Calculated properties

At the HSE06 level, the (100) surface of Sc4FeCo3 [I4/mmm] (8.7 Å film) shows an E_vac − EF of 3.91 eV. According to HSE06, the (10-11) In2Ti3 surface [R-3m] (3.9 Å film) has a net magnetization of 0.81 μB per atom. At the TPSS level, Ti4Rh4AsP3 [P-43m] shows a V/N of 16.0 Å^3/atom. At the PBEsol level, F6MnTi [Fm-3m] shows a minimum optical phonon frequency ω_min at the Γ point (imaginary modes negative) of -26.67 cm⁻¹. According to HSE06, the (11-20) surface of Sr2Zn2GeSn [P-6m2] (8.9 Å film) (remark: doubtful: this k-mesh is coarse for a metal) has an electron affinity (EA) of 3.01 eV. According to r2SCAN+SOC, the (101) GaPt3 surface [I4/mcm] (6.7 Å film) (remark: doubtful: it includes the strain energy of another functional's geometry) has a surface energy σ of 1.62 J/m². According to PBEsol, the (010) N2S2Sr5 surface [C2/m] (9.7 Å film) has an electron affinity (EA) of 2.29 eV. At the r2SCAN level, the (010) Rb2SnTe4Zn2 surface [C2/m] (6.7 Å film) shows a surface energy σ of 0.30 J/m². According to PBEsol, Cu2HgS4Si [I-42m] has a bulk modulus B of 85 GPa. At the PBEsol level, AlGaO3 [R3c] shows a bulk modulus B of 230 GPa. At the LDA level, a thin (11-20)-oriented layer of CoFeMn2 (about 7 Å thick, with Ti for the outermost Mn) (remark: doubtful) shows a net magnetization of 0.70 μB per atom. According to r2SCAN, a neutral He interstitial in SrMg2Zn9 [C2/m] (36-atom cell) has a largest atomic shift in the host crystal of 0.317 angstrom. According to HSE06, Ga5As3Sb2 [I-4m2] has a V/N of 25.3 Å^3/atom. At the r2SCAN level, a neutral yttrium monovacancy (site 2 of 2) in BiC2SnY4 [P-6m2] (32-atom cell) (remark: doubtful) shows an average DOS within approximately ±0.4 eV of the Fermi level of 0.414 states/eV per atom. According to PBEsol, N4PSbU4 [Cmmm] has an average DOS within approximately ±0.4 eV of the Fermi level of 1.569 states/eV per atom, a near-EF spin polarization of 81.81 %, an ω_max(Γ) of the simulation cell of 592.6 cm⁻¹, a maximum local spin moment of 1.158 μB and a ΔH_mix relative to U2SbN2 (I4/mmm) and U2PN2 (I4/mmm) of 35.01 meV per atom. According to HSE06, the (100) Al2CaPtZn surface [I4mm] (6.2 Å film) (remark: doubtful: it includes the strain energy of another functional's geometry) has a surface energy σ of 1.14 J/m². According to TM, palladium substituting for rhodium in L12 NbRh3 (8.33% Pd) has an average DOS within approximately ±0.4 eV of the Fermi level of 0.629 states/eV per atom. At the TASK level, the (110) surface of MgYPd2 [P4/mmm] (9.5 Å film) shows an average DOS within approximately ±0.2 eV of the Fermi level of 0.347 states/eV per atom. According to r2SCAN, the (100) HgS2Sn surface [P-1] (3.7 Å film) has an average DOS within approximately ±0.2 eV of the Fermi level of 0.214 states/eV per atom. According to HSE06, Ge4SSe3 [Pm] has a calculated largest energy gap near the Fermi level of 1.464 eV and a calculated occupied-unoccupied gap of 1.464 eV. Experiment gives GeS0.25Se0.75 (alloy, Pnma) a band gap of 1.27 eV (nanostructure, diffuse reflectance). According to r2SCAN, the (001) Al4CrHf surface [Pmma] (6.6 Å film) has an avg. NN distance rNN of 2.671 angstrom, a film thickness t from the outermost nuclear positions of 4.347 angstrom and a smallest interatomic separation of 2.582 angstrom. According to r2SCAN+D4, a neutral arsenic monovacancy (site 2 of 4) in As4GaIn4Sb [Imm2] (30-atom cell) (remark: doubtful) has a total spin magnetic moment of the cell of 0.335 μB and a maximum local spin moment of 0.036 μB. According to PBEsol, the (010) surface of FePt3Ni4 [Immm] (7.5 Å film) has a surface energy σ of 2.47 J/m². At the MACE-MPA-0 (machine-learned potential) level, boron substituting for zinc (site 2 of 3) in S2SeZn3 [P2_1] (1 in 12) shows a ΔE_sub of 2.48 eV.